r²SCAN run on Sc₄InN₅ (Immm, No. 71) finished: harmonic mean of the directional hole effective masses = 0.487 m0
r²SCAN run on Sc2Cu2Zn (Immm) finished: intrinsic resistivity at 300 K = 35 μΩ cm
HSE run on BeZn₃S₄ (I-42m, No. 121) finished: calculated E_g^dir = 4.019 eV
r²SCAN+SOC run on SrCuZn₂In (Imm2, No. 44), constrained to the SrAgZn₂In lattice finished: calculated band gap = 0.0 eV
HSE run on GaAlAsSb (Pmc2₁, No. 26), ε_biax = +0.5% in the (100) plane finished: maximum distance from Sb to its first-shell neighbors = 2.661 Å, (100) out-of-plane strain = -0.281 %
r²SCAN+rVV10 run on CrNb₂CN₂ (Immm, No. 71), ε_biax = +3% in the (010) plane finished: calculated band gap = 0.0 eV
evGW@r²SCAN run on SrZnGa₂O₅ (C2, No. 5) finished: calculated E_g^dir = 4.452 eV
r²SCAN-L run on Al₂Si₂O₇ (C2/m, No. 12) finished: m_e* = 0.43 m0
HISS run on W2AuPd3 (Pmm2) finished: density of states N(E) averaged over approximately E_F ± 0.2 eV = 0.383 states/eV per atom
GGA-PBEsol run on Be₂SeS (Cmmm, No. 65) finished: harmonic mean of the directional hole effective masses = 0.583 m0, polycrystalline shear modulus in the Voigt-Reuss-Hill approximation = 40.80 GPa, Hill-averaged Young's modulus = 104.7 GPa, highest zone-center phonon frequency of the computed cell = 597.2 1/cm, enthalpy of mixing ΔH_mix from the P42/mnm end members BeS and BeSe = 6.497 meV per atom, Poisson's ratio (Hill) = 0.283
HSE run on ScAgTe₂ (P-42₁m, No. 113) finished: calculated band gap = 1.0 eV
GGA-PBEsol run on β-CdP₂ (P4₃2₁2, No. 96) finished: volume per atom = 23 Å3/atom [expt.: volume = 23.04 Å³/atom (diffraction)]